Computed values

Ca3Sn2O7 (space group Cmc21), S substituting for O (next to 2 Ca and 2 Sn), 1 in 14 / MACE-MPA-0 (machine-learned potential) / energy of substitution: 3.27 eV
Fe3Co4NiB4 (space group Cmm2, No. 35), neutral antisite Ni on the Co sublattice (next to 4 B, 3 Co, 5 Fe and 3 Ni), 36-atom supercell / r2SCAN / average nearest-neighbor outward relaxation at the defect site: 0.003 Å / maximum host-atom displacement Δr_max: 0.014 Å
Ru4Ni3 (space group C2/m, No. 12), (001) facet, d_slab = 7.6 Å / HSE06 (remark: doubtful: it includes the strain energy of another functional's geometry) / γ_surf: 2.69 J/m2
ScTl2InBr6 (space group R3, No. 146), Se incorporated on the Br sublattice (site 2 of 2), 1 in every 18 substituted / r2SCAN / total magnetization of the cell: 1 Bohr magnetons / highest spin moment of any atom: 0.264 Bohr magnetons
Fe5Al2Si (space group Fmmm, No. 69), Ge incorporated on the Al sublattice, 1 in every 8 substituted / PBEsol / energy of substitution: 0.57 eV
InGa5N5Sb (space group P3m1), neutral Ga vacancy (site 5 of 5), 36-atom cell, from the pure elements / r2SCAN-L (remark: doubtful: it includes the strain energy of another functional's geometry) / energy of formation: 6.35 eV
Zr4SnPN2 (space group P-6m2) / PBEsol / atomic volume: 15.9 Å^3/atom
Pb2HgS3 (space group C2/m, No. 12), (100) facet, d_slab = 12.0 Å / LAK / VBM depth below vacuum: 4.73 eV
Mg2TaPd9 (space group P4/mmm, No. 123), In incorporated on the Mg sublattice, 1 in every 8 substituted / SCAN+rVV10 / average DOS within approximately ±0.4 eV of the Fermi level: 0.652 states/eV per atom
TeAs2 (space group P-3m1), neutral As vacancy (site 1 of 3), 63-atom cell / LDA (remark: doubtful) / total magnetization of the cell: 0.000 Bohr magnetons / highest spin moment of any atom: 0.000 Bohr magnetons
Mg5ZnO6 (space group P-4m2), (110) surface, 4.0 Å film / r2SCAN / γ_surf: 1.22 J/m2
RbMgSb (space group P4/nmm), (100) surface, 7.3 Å film / HSE06 / γ_surf: 0.43 J/m2
ZnN6 (space group P1, No. 1), Ag incorporated on the Zn sublattice, 1 in every 4 substituted / HISS / calculated widest DOS gap near the Fermi level EF: 3.716 eV / calculated energy gap between occupied and unoccupied states: 1.651 eV / total magnetization of the cell: 1 Bohr magnetons / highest spin moment of any atom: 0.427 Bohr magnetons
Ti2CSn (space group C2/m) / PBEsol / average DOS within approximately ±0.4 eV of the Fermi level: 0.619 states/eV per atom / isotropic shear modulus μ (Hill approximation): 72.09 GPa / Hill Young's modulus EH: 184.7 GPa / Hill-averaged Poisson ratio: 0.281 / speed of sound (longitudinal, polycrystalline): 6.087 km/s / transverse acoustic velocity vT in polycrystalline form: 3.360 km/s; vs experiment: Ti2CSn (P63/mmc): shear modulus 83.9 GPa, Young's modulus 207.4 GPa, Poisson's ratio 0.24
BaCuAuP4 (space group Fdd2) / LDA (remark: doubtful: it includes the strain energy of another functional's geometry) / ΔE_mix vs. Fddd BaAu2P4 and Fddd BaCu2P4: -1.100 meV per atom
Sr2Ca2SbBiO (space group I4mm, No. 107), P incorporated on the Bi sublattice, 1 in every 5 substituted / r2SCAN+D4 / energy of substitution: -0.32 eV
Ta2Ni3 (space group P4/nmm, No. 129) / optPBE-vdW / average DOS within approximately ±0.2 eV of the Fermi level: 0.505 states/eV per atom
Cd3Al2GaBi3Te3 (space group Cm, No. 8) / SevenNet-l3i5 (machine-learned potential) / formation enthalpy: -0.20 eV per atom
Ge2Si (space group C2, No. 5), (001) facet, H-passivated thin film, t = 12.1 Å / HSE06 / calculated Eg^dir: 2.053 eV / surface energy referenced to the bulk and molecular H2: 0.280 J/m2
BaCoTe2O8 (space group C2/m, No. 12) / HISS / calculated E_gap: 3.29 eV
LaRhSi3 (space group I4mm, No. 107), neutral Rh monovacancy, 25-atom supercell / r2SCAN / average nearest-neighbor outward relaxation at the defect site: -0.023 Å / maximum host-atom displacement Δr_max: 0.294 Å
Ir4RhAl5 (space group P4/mmm, No. 123), (110) facet, d_slab = 6.3 Å / PBEsol / E_vac − EF: 5.08 eV
TbAg2Si2 (space group I4/mmm) / mBEEF / atomic volume: 18.3 Å^3/atom; vs experiment: volume 18.29 Å³/atom (diffraction)
Ru4RhNi3 (space group Imm2, No. 44) / PBEsol / atomic volume: 12.4 Å^3/atom